C-type Y2O3: calculated and measured properties

Poisson's ratio
- calculated, revPBE+D3: 0.31
- calculated, PBE0: 0.302
- calculated, DFT-r2SCAN: 0.307
- calculated, MACE-MPA-0 (machine-learned potential): 0.301
- calculated, DFT-HSE06: 0.301
- calculated, PBE+D3: 0.309
- calculated, vdW-DF2: 0.304
- calculated, BLYP: 0.295
- calculated, RPBE: 0.296
- calculated, DFT-PBE: 0.303
- calculated, r2SCAN+D3: 0.309
- calculated, DFT-PBEsol: 0.31
- calculated, r2SCANh: 0.306
- calculated, B3LYP: 0.296
- measured: 0.3 (polycrystal, 99.99% dense, ultrasonic pulse-echo)
- measured: 0.31 (ceramic)
- measured: 0.292 (cubic, polycrystal, 298 K, resonance)
- measured: 0.295 (293 K)

Thermal expansion at 300 K
- calculated, DFT-r2SCAN: 6.5 10⁻⁶/K
- calculated, r2SCAN, quasi-harmonic to first order: 6.5 10⁻⁶/K
- measured: 7.2 10⁻⁶/K (293 to 1273 K)
- measured: 8.3 10⁻⁶/K (298 K)

C11
- calculated, PBE0: 226 GPa
- calculated, DFT-PBEsol: 220 GPa
- calculated, RPBE: 199 GPa
- calculated, rVV10: 209 GPa
- calculated, DFT (LDA): 233 GPa
- calculated, BLYP: 203 GPa
- calculated, revTPSS: 210 GPa
- calculated, rev-vdW-DF2: 214 GPa
- calculated, vdW-DF3-opt2: 216 GPa
- calculated, r2SCAN+D3(BJ): 225 GPa
- calculated, DFT-PBE: 208.9 GPa
- calculated, DFT-HSE06: 226 GPa
- calculated, DFT-r2SCAN: 223 GPa
- calculated, r2SCAN+D4: 224 GPa
- measured: 233 GPa (cubic, single crystal, 298 K)
- measured: 224 GPa (cubic)